Simulation summary

MACE-MPA-0 (machine-learned potential) predicts that TiNbWC3 [P3m1] has a bulk modulus B of 324 GPa.

PBE gives ScAlN$_2$ [#123] (+2% biaxial strain in the (110) plane, other dimensions held) a mean NN distance of 2.166 Å, a minimum first-shell distance around N of 2.166 Å and a longest center-to-vertex distance in the N coordination polyhedron of 2.219 Å.

RPBE predicts that C11b Cr2Al [I4/mmm] (-1% uniaxial strain along [110]) has a calculated bandgap energy of 0.00 eV.

r2SCAN predicts that FeKBr4 [P4/mmm] has a net magnetization of 0.00 μB per atom.

PBE gives CuAlCr$_4$S$_8$ [#216] (+1% biaxial strain in the (111) plane, other dimensions held) a maximum local spin moment of 2.915 Bohr magnetons, an energy difference ΔE with respect to the unstrained lattice of 2.085 meV atom⁻¹ and a mean in-plane normal stress in the tension-positive convention of 2.055 GPa. When unstrained CuAlCr4S8 (F-43m) is measured, the ordered moment is 2.2 μB (for Cr, 2 K, powder neutron diffraction).

r2SCAN gives Zr$_3$Al$_3$C$_5$ [#194] (-1% biaxial strain in the (0001) plane) a unit-cell edge length a of 3.315 Å, a lattice parameter c of 27.77 Å, a theoretical density of 5.211 g cm⁻³, a mean NN distance of 2.133 Å, a minimum first-shell distance around Zr of 2.292 Å and a longest center-to-vertex distance in the Zr coordination polyhedron of 2.480 Å. As measured, unstrained Zr3Al3C5 (P63/mmc) has a = 3.347, c = 27.642 Å (powder, X-ray diffraction) and a density of 5.02 g/cm³ (ceramic).

PBE predicts that TiSiC$_2$ [#186] has a VRH shear modulus G of 77.61 GPa, a VRH-averaged elastic modulus E of 203.2 GPa, an elastic stiffness constant C$_{11}$ of 331.3 GPa, an elastic stiffness constant C$_{12}$ of 112.0 GPa and an elastic stiffness constant C$_{13}$ of 116.2 GPa.

LDA (VWN) gives VHfS$_4$ [#12] a near-Fermi-level density of states (DOS, window half-width ≈ 0.2 eV) of 0.583 states/eV per atom, a degree of spin polarisation around E$_F$ of 83.69 % and a maximum local spin moment of 0.944 Bohr magnetons.